With DFT (LDA), we obtain for lutetium tin nitride (Lu2SnN) (R-3m, rhombohedral) a N(E) within ~0.2 eV of EF of 0.245 states/eV per atom and a mean Fermi velocity ⟨vF⟩ of 6.815 10⁵ m/s.
As measured, unstrained Fe3Sn (P63/mmc) has an ordered moment of 2.2 μB (for Fe, saturation magnetisation). Calculations on D019 Fe3Sn (P6_3/mmc, hexagonal) (-1% uniaxial strain parallel to [1-100]) with BLYP yield a N(E) within ~0.2 eV of EF of 0.621 states/eV per atom, a spin polarization near the Fermi level of -8.62 % and a max. atomic spin moment ms of 2.376 μ_B.
With DFT-r2SCAN, we obtain for intermetallic Ti4W3Al (Pmmm, orthorhombic) a N(E) within ~0.2 eV of EF of 0.999 states/eV per atom.
Calculations on ordered In0.5Al0.5Bi (R3m, rhombohedral) with AM05 yield a N(E) within ~0.2 eV of EF of 0.060 states/eV per atom.
With DFT-PBEsol, we obtain for InGa4As2Sb3 (R3m) a N(E) within ~0.2 eV of EF of 0.031 states/eV per atom, an arithmetic mean of the Voigt and Reuss shear moduli of 30.87 GPa, a Hill-averaged Young's modulus of 78.01 GPa, a second-order elastic constant C11 of 100.4 GPa, a second-order elastic constant C12 of 35.22 GPa and a second-order elastic constant C13 of 28.26 GPa.
With DFT (LDA), we obtain for SSe3SnTi (P3m1, trigonal) a N(E) within ~0.2 eV of EF of 0.159 states/eV per atom.
Calculations on Au2BBaP (I4mm, tetragonal) with DFT-PBEsol yield a N(E) within ~0.2 eV of EF of 0.294 states/eV per atom, a second-order elastic constant C11 of 130.5 GPa, a second-order elastic constant C12 of 45.59 GPa, a second-order elastic constant C13 of 42.51 GPa, a second-order elastic constant C33 of 51.48 GPa and a second-order elastic constant C44 of 5.27 GPa.
With MN15-L, we obtain for W2TaMo3 (Cmm2) a N(E) within ~0.2 eV of EF of 0.458 states/eV per atom.
Calculations on titanium oxide (Ti6O) (P-31m, trigonal) with DFT-PBEsol yield a N(E) within ~0.2 eV of EF of 0.753 states/eV per atom.
With DFT-HSE06, we obtain for hafnium molybdenum nitride (HfMo2N) (Cmmm, orthorhombic) a N(E) within ~0.2 eV of EF of 0.533 states/eV per atom and a mean Fermi velocity ⟨vF⟩ of 4.485 10⁵ m/s.
With DFT-PBEsol, we obtain for intermetallic Au2Cu (I4/mmm, tetragonal) a N(E) within ~0.2 eV of EF of 0.309 states/eV per atom, a mean Fermi velocity ⟨vF⟩ of 10.32 10⁵ m/s, a direction-averaged Drude plasma frequency of 8.434 eV, an intraband plasma energy for polarisation parallel to the basal plane of 8.476 eV, a Drude plasma frequency for light polarized along c of 8.350 eV and an orientation-averaged ρλ product of 8.227 10⁻¹⁶ Ω m².
With DFT-PBEsol, we obtain for intermetallic V3Ir5 (Amm2, orthorhombic) a N(E) within ~0.2 eV of EF of 0.780 states/eV per atom.
Experimentally, unstrained Co2MnSn (L2_1, Fm-3m) has an ordered moment of 3.6 μB (for Mn). With MN15-L, we obtain for full-Heusler Co2MnSn ((001) biaxial strain, ε = +3%) a N(E) within ~0.2 eV of EF of 0.796 states/eV per atom, a mean Fermi velocity ⟨vF⟩ of 3.461 10⁵ m/s, a spin polarization near the Fermi level of -53.72 % and a max. atomic spin moment ms of 3.839 μ_B.
Calculations on BaCu2BP (I4mm) (on the lattice of BaIr2BP) with DFT-PBEsol yield a N(E) within ~0.2 eV of EF of 0.450 states/eV per atom, a direction-averaged Drude plasma frequency of 4.063 eV, an intraband plasma energy for polarisation parallel to the basal plane of 4.628 eV, a Drude plasma frequency for light polarized along c of 2.585 eV, an orientation-averaged ρλ product of 15.91 10⁻¹⁶ Ω m² and an in-plane ρλ product of 12.53 10⁻¹⁶ Ω m².
Calculations on CoCuSn4 (P4/mmm) with DFT-HSE06 yield a N(E) within ~0.2 eV of EF of 0.325 states/eV per atom.
Calculations on intermetallic HfCuIn (P6_3mc, hexagonal) with DFT (LDA) yield a N(E) within ~0.2 eV of EF of 0.264 states/eV per atom.
Calculations on intermetallic CaZn2Al (R-3m, rhombohedral) (at the lattice parameters of CaCu2Al) with WC yield a N(E) within ~0.2 eV of EF of 0.428 states/eV per atom and a mean Fermi velocity ⟨vF⟩ of 7.095 10⁵ m/s.
With DFT-HSE06, we obtain for AgLa (Pm-3m) (on the lattice of MgLa) a N(E) within ~0.2 eV of EF of 0.625 states/eV per atom and a mean Fermi velocity ⟨vF⟩ of 6.757 10⁵ m/s.
Calculations on intermetallic Sc3Pt2Zn (P4/mmm, tetragonal) with HISS (remark: doubtful) yield a N(E) within ~0.2 eV of EF of 0.345 states/eV per atom.
Calculations on Al3As2BN2 (P3m1, trigonal) with rMS-RPBEl yield a N(E) within ~0.2 eV of EF of 0.232 states/eV per atom.
Calculations on InB2P2Sb (P3m1) with DFT-PBEsol yield a N(E) within ~0.2 eV of EF of 0.179 states/eV per atom, an arithmetic mean of the Voigt and Reuss shear moduli of 46.32 GPa, a Hill-averaged Young's modulus of 118.7 GPa, a second-order elastic constant C11 of 135.3 GPa, a second-order elastic constant C12 of 57.67 GPa and a second-order elastic constant C13 of 54.31 GPa.
With DFT-r2SCAN, we obtain for intermetallic W4Nb3Mo (Cm, monoclinic) a N(E) within ~0.2 eV of EF of 0.465 states/eV per atom.
Calculations on lead germanide (Pb3Ge5) (Pmm2, orthorhombic) with DFT-HSE06 yield a N(E) within ~0.2 eV of EF of 0.117 states/eV per atom.
Calculations on intermetallic RuIr3 (Pmmm, orthorhombic) with DFT-HSE06 yield a N(E) within ~0.2 eV of EF of 0.675 states/eV per atom and a mean Fermi velocity ⟨vF⟩ of 6.667 10⁵ m/s.
Calculations on yttrium iron gallium carbide (YFe2Ga2C) (P4/mmm, tetragonal) with DFT-HSE06 yield a N(E) within ~0.2 eV of EF of 0.267 states/eV per atom.
Calculations on cobalt bismuth sulfide (CoBiS) (Pmn2_1, orthorhombic) with WC yield a N(E) within ~0.2 eV of EF of 0.384 states/eV per atom.
With DFT-r2SCAN, we obtain for manganese silicide (MnSi2) (P4/mmm, tetragonal) a N(E) within ~0.2 eV of EF of 0.458 states/eV per atom, a mean Fermi velocity ⟨vF⟩ of 2.257 10⁵ m/s, a spin polarization near the Fermi level of -80.00 % and a max. atomic spin moment ms of 0.815 μ_B.
With HSE12, we obtain for AsPd2SiSr (I4mm, tetragonal) (at the lattice parameters of SrPd2SiP) a N(E) within ~0.2 eV of EF of 0.303 states/eV per atom.
Calculations on SiGe4C (P3m1) (+1.5% uniaxial strain along [1-100]) with DFT-PBEsol yield a N(E) within ~0.2 eV of EF of 0.093 states/eV per atom, a strain energy per atom of 1.659 meV/atom and a uniaxial stress σ (positive in tension) of 1.913 GPa.
Calculations on intermetallic HfIr2Ga (I4/mmm, tetragonal) with vdW-DF yield a N(E) within ~0.2 eV of EF of 0.224 states/eV per atom and a mean Fermi velocity ⟨vF⟩ of 8.814 10⁵ m/s.
With DFT-r2SCAN, we obtain for silver copper chloride (AgCuCl6) (P312, trigonal) a N(E) within ~0.2 eV of EF of 0.880 states/eV per atom.
Calculations on O2Ru2S4Sr (C2, monoclinic) ((001) biaxial strain, ε = -2%) with MS1 yield a N(E) within ~0.2 eV of EF of 0.534 states/eV per atom.